BaNiCo3O8 [No. 166] by r²SCAN+U → formation energy -1.38 eV per atom
BaZnGe [No. 194] by r2SCAN → bulk modulus 46 GPa
Bi2SeS2 [No. 62] by HSE06 → computed least direct gap 1.90 eV
K3P [No. 194] by r²SCAN+rVV10 → density 1.80 g/cm³, cohesive energy 1.94 eV/atom
chalcopyrite NaPN2 by r2SCAN → density 3.17 g/cm³, energy above competing phases -211 meV/atom, cohesive energy 4.31 eV/atom
sulvanite-type Cu3TaSe4 [No. 215] by HSE06 → formation energy -0.67 eV per atom
CoRe2O8 [Cm] by r²SCAN+U → largest atomic moment 2.55 μB, magnetisation 0.00 T, lead of parallel spins over the best other order -1 meV per magnetic atom [experiment: CoRe2O8 (P-3m1): saturation moment per atom = 0.1818 μB (powder, 2 K, VSM M-H curve to 9 T)]
Li2ZnPb [Fm-3m] by r2SCAN → formation energy -0.22 eV per atom